DFT results

Task: estimate the r2SCAN+U result for melilite-type V2CoK2O7.
Answer: vibrational Helmholtz energy A_vib at 50 K 65 meV/atom, vibrational Helmholtz energy A_vib at 100 K 62 meV/atom, vibrational Helmholtz energy A_vib at 200 K 49 meV/atom, vibrational Helmholtz energy A_vib at 298 K 28 meV/atom, vibrational Helmholtz energy A_vib at 600 K -74 meV/atom and vibrational Helmholtz energy A_vib at 1000 K -263 meV/atom

Task: estimate the HSE06 hybrid DFT result for orthorhombic FeSrN3 [No. 63].
Answer: high-frequency dielectric constant 8.24, refractive index n 2.87, birefringence Δn 0.981, below-bandgap Fresnel reflectance 0.234 and electronic polarisability 11.7 Å³ per formula unit

Task: estimate the r2SCAN with spin–orbit coupling result for holes in alpha-GeTe [R3m] (remark: The undoped crystal's own electrons and holes change the coefficient by 10 μV/K or more up to 10¹⁸ per cm³ at 600 K and up to 10¹⁹ at 900 K, and the second set's often at heavier doping and lower temperature too. Those values hang on the gap, and on giving electrons and holes the same relaxation time. r2SCAN usually makes a gap too narrow. HSE06 gives these bands a gap of 0.61 eV).
Answer: thermopower at 900 K for a doping level of 1e+18 cm⁻³ 20 uV/K, thermopower at 900 K for a doping level of 1e+19 cm⁻³ 232 uV/K, thermopower at 900 K for a doping level of 1e+20 cm⁻³ 250 uV/K and thermopower at 900 K for a doping level of 1e+21 cm⁻³ 102 uV/K

Q: What does HSE06 with spin–orbit coupling give for ThRhSb [F-43m]?
A: The intrinsic carrier density at 600 K is 1.2e+15 cm^-3 and the intrinsic carrier density at 900 K is 1.3e+17 cm^-3.

Q: What does r2SCAN+U give for triclinic FeAgO4 [No. 2] (remark: without LO-TO splitting)?
A: The highest Γ-point phonon frequency is 1235 1/cm.

Task: estimate the r2SCAN meta-GGA result for α-quartz-type boron arsenate.
Answer: maximum longitudinal piezoelectric stress coefficient 0.19 C/m², maximum longitudinal piezoelectric strain coefficient 1.9 pC/N, max. shear d coefficient 4.0 pC/N, abs(dh) 0.0 pC/N, largest longitudinal piezoelectric voltage constant 33.0 mV m/N and largest squared thickness coupling factor 0.4 %

Q: What does r2SCAN meta-GGA give for alpha-Zn2BaAs2?
A: The fixed-lattice dE_CBM/dT at room temperature is -0.10 meV/K, the fixed-lattice zero-point renormalisation of the conduction band edge is -20 meV and the fixed-lattice ΔE_CBM(300 K) is -43 meV.

Experiment gives Sn2P2O7 (P-1) a volume of 15.19 Å³/atom (293 K, diffraction).
Q: What does r2SCAN meta-GGA give for α-Sn2P2O7 [P21/c]?
A: The volume per atom is 15.5 Å³ per atom.

Q: What does r2SCAN meta-GGA give for cubic IrMnTiSi [No. 216]?
A: The maximum TSM electromechanical coupling k² is 0.8 %, the highest transverse thin-film piezoelectric coefficient e31,f is 0.79 C/m² and the highest piezoelectric harvester figure of merit is 1.4 GPa.

Task: estimate the r2SCAN meta-GGA result for rhombohedral ordered ZnSe0.25S0.75 [No. 160] (remark: signs depend on the cell's orientation).
Answer: linear electrooptic coefficient r33 (ionic term) -0.43 pm/V, linear electrooptic coefficient r22 (ionic term) -0.34 pm/V, linear electrooptic coefficient r51 (ionic term) 0.24 pm/V and linear electrooptic coefficient r13 (ionic term) 0.24 pm/V

Task: estimate the r2SCAN meta-GGA result for tetragonal Cu2YLaO2Se2 [No. 99].
Answer: La phonon band center 138 1/cm, Y phonon band center 167 1/cm, Cu phonon band center 89 1/cm, O phonon band center 401 1/cm and Se phonon band center 139 1/cm

Q: What does r2SCAN meta-GGA give for tetragonal ordered Sn0.5Ge0.5O2 [No. 109]?
A: The percent a-axis strain at 1% volumetric strain is 0.43 and the percentage change in lattice constant c for a volume change of 1% is 0.14.

Q: What does r2SCAN+rVV10 give for GeO [Pbcm]?
A: The volume per atom is 14.8 Å³ per atom.

Task: estimate the r2SCAN meta-GGA result for tetragonal BeHgS2 [No. 122] (at 600 K).
Answer: force from third-order IFCs as % of that from second-order IFCs at classical thermal displacements 29, four-phonon percentage of the total scattering rate of heat-carrying phonons 32 and 100 × κC/(κP + κC) 26

Q: What does r2SCAN meta-GGA give for cubic Ta2Ga2Cu3CaO12 [No. 201] (at 300 K)?
A: The κL is 7.4 W/m·K, the lattice thermal conductivity without isotope scattering is 7.4 W/m·K, the lattice contribution to the thermal conductivity with 100 nm grains is 4.5 W/m·K, the thermal diffusivity of the lattice is 2.4 mm²/s, the isochoric heat capacity Cv is 3.08 MJ/(m³ K) and the heat-capacity-weighted anharmonic phonon linewidth as a percentage of frequency is 1.6.

Q: What does r2SCAN meta-GGA give for tetragonal Pd4Ti2HfSb4 [No. 121]?
A: The centre wavenumber of the strongest Raman band is 168 1/cm, the area fraction of the most intense Raman line in per cent is 20, the scattering efficiency per unit path length and solid angle of the strongest Raman peak is 2800 ×10⁻⁹ per cm per sr, the Raman efficiency summed over all modes is 14000 ×10⁻⁹ per cm per sr and the average ion-clamped dielectric constant is 19.31.

Task: estimate the r2SCAN with spin–orbit coupling result for orthorhombic SnAlCuS4 [No. 74] (remark: The undoped crystal's own electrons and holes change the coefficient by 10 μV/K or more up to 10¹⁸ per cm³ at 600 K and up to 10¹⁹ at 900 K, and the second set's often at heavier doping and lower temperature too. Those values, of which some even have their sign reversed, hang on the gap, and on giving electrons and holes the same relaxation time. r2SCAN usually makes a gap too narrow. HSE06 gives these bands a gap of 1.46 eV).
Answer: intrinsic carrier density at 600 K 7.6e+16 cm^-3 and intrinsic carrier density at 900 K 2.2e+18 cm^-3

Q: What does r2SCAN meta-GGA give for monoclinic Ga2SeS2 [No. 9] (at 600 K)?
A: The frequency at 50% cumulative lattice thermal conductivity for 100 nm grains is 48 1/cm and the frequency at 90% cumulative lattice thermal conductivity for 100 nm grains is 89 1/cm.

Task: estimate the r2SCAN meta-GGA result for tetragonal Fe2YGe2 [No. 139].
Answer: pressure coefficient of the highest-frequency mode 3.6 cm-1/GPa, mode Grüneisen parameter γ of the highest optical phonon 1.59, lowest Grüneisen parameter among modes from 50 cm-1 upward 1.59 and bulk modulus 112 GPa

Task: estimate the r2SCAN meta-GGA result for monoclinic calcium carbide-III.
Answer: maximum polar-mode LO frequency ωLO 417 1/cm

Q: What does r2SCAN+rVV10 give for MgGa2I8 [C2/m]?
A: The Mg phonon band center is 187 1/cm, the Ga phonon band center is 170 1/cm and the I phonon band center is 77 1/cm.

Task: estimate the r2SCAN with spin–orbit coupling result for antiperovskite InNi3N (remark: The undoped crystal's own electrons and holes change the coefficient by 10 μV/K or more up to 10²¹ per cm³ at 300 K, up to 10²¹ at 600 K and up to 10²¹ at 900 K, and the second set's often at heavier doping and lower temperature too. Those values hang on the overlap, and on giving electrons and holes the same relaxation time. r2SCAN can close a real gap. HSE06 gives these bands no gap).
Answer: undoped conductivity σ divided by scattering time τ at room temperature 180 ×10¹⁸ per Ω m s, undoped conductivity σ divided by scattering time τ at 600 K 180 ×10¹⁸ per Ω m s and undoped conductivity σ divided by scattering time τ at 900 K 180 ×10¹⁸ per Ω m s

Q: What does HSE06 with spin–orbit coupling give for tetragonal Bi3O2S3 [No. 139]?
A: The Seebeck coefficient S of the undoped material at room temperature is -466 uV/K, the Seebeck coefficient S of the undoped material at 600 K is -243 uV/K and the Seebeck coefficient S of the undoped material at 900 K is -165 uV/K.

Q: What does r2SCAN meta-GGA give for monoclinic TbS2 (terbium disulfide) [No. 14] (at 300 K)?
A: The a-axis lattice thermal conductivity of a single 100 nm grain is 1.9 W/m·K, the lattice thermal conductivity along the b axis within a single 100 nm grain is 2.3 W/m·K and the lattice thermal conductivity κL of an individual 100 nm crystallite along the c axis is 2.1 W/m·K.